Simulation summary

1. Ge₂SSe in R3̄m, no. 166: r2SCAN+rVV10 (remark: doubtful: it includes the strain energy of another functional's geometry) heat of formation -0.2 eV/atom
2. NaMgAs in P4/nmm, -0.75% biaxial strain in the (001) plane: PBEsol cell parameter a 4.349 angstrom, c-axis lattice parameter 7.161 angstrom, calculated density 2.997 g/cm^3, average nearest-neighbor distance ⟨dNN⟩ 2.777 angstrom, shortest Na nearest-neighbour distance 2.972 angstrom, longest Na bond length in the first coordination shell 3.623 angstrom; vs measured: unstrained NaMgAs (P4/nmm): a = 4.422, c = 7.138 Å (diffraction)
3. W₄S₃Se₅ in P3m1, no. 156, uniaxial strain ε = +0.75% along [0001]: r2SCAN+rVV10 theoretical direct band gap 1.080 eV
4. Au₂BiSn in P6̄m2, no. 187: PET-OMAD-S (machine-learned potential) bulk modulus K 84 GPa
5. MnSn in P4/mmm, no. 123: r2SCAN density of states within about 0.2 eV of the Fermi energy 0.762 states/eV per atom, average band velocity magnitude at EF 5.530 10⁵ m/s, spin polarisation near the Fermi level -49.75 %, maximum local spin moment 3.790 μ_B
6. Pt₂In₃Ga in P4̄m2, no. 115, at 1.5 GPa: PBE cell parameter a 4.466 angstrom, c-axis lattice parameter 6.361 angstrom, calculated density 10.53 g/cm^3, average nearest-neighbor distance ⟨dNN⟩ 2.727 angstrom, shortest Pt nearest-neighbour distance 2.696 angstrom, longest Pt bond length in the first coordination shell 2.788 angstrom
7. rock-salt RbH in Fm-3m, -1% biaxial strain in the (001) plane: MACE-MPA-0 (machine-learned potential) elastic strain energy 0.667 meV/atom, average in-plane stress (σxx + σyy)/2 (tensile > 0) -0.413 GPa
8. Li₄SnO₄ in I4/m, no. 87: PET-OMAD-S (machine-learned potential) bulk modulus K 62 GPa
9. CaPdF₆ in R3̄, no. 148, (0001) biaxial strain, ε = -3%: MACE-MPA-0 (machine-learned potential) atomic volume 16 Å³/atom; vs measured: unstrained CaPdF6 (R-3): volume 14.18 Å³/atom (diffraction)
10. cubic barium titanate, shear strain of +2.25% between the [001] and [110] directions: PBEsol average nearest-neighbor distance ⟨dNN⟩ 2.153 angstrom, shortest O nearest-neighbour distance 1.992 angstrom, longest O bond length in the first coordination shell 1.992 angstrom
11. MoCoNiSi₆ in Imm2, no. 44: PBE calculated density 5.032 g/cm^3, average nearest-neighbor distance ⟨dNN⟩ 2.347 angstrom, cell parameter a 3.647 angstrom, cell parameter along the b axis 6.297 angstrom, c-axis lattice parameter 10.98 angstrom, average distance from the Mo site to its 8 nearest neighbors 2.563 angstrom
12. Zr₂TiPtSi₄ in Pm, no. 6, (100) biaxial strain, ε = -1%: PBE theoretical band gap 0.0 eV
13. Pb2AsVO6 in Amm2: PBEsol heat of formation -1.6 eV/atom
14. FeCo₃ in Cmmm, no. 65, uniaxial strain ε = +2.25% along [001]: PBEsol theoretical band gap 0.0 eV
15. PZT 50/50 (Pb₂ZrTiO₆) in Pmm2, no. 25: PBE (remark: doubtful: it includes the strain energy of another functional's geometry) heat of formation -2.4 eV/atom
16. SnSi₄C₅ in I4̄m2, no. 119, shear strain of +1.8% between the [100] and [001] directions: PBE (remark: without LO-TO splitting) top zone-centre optical mode 863 cm-1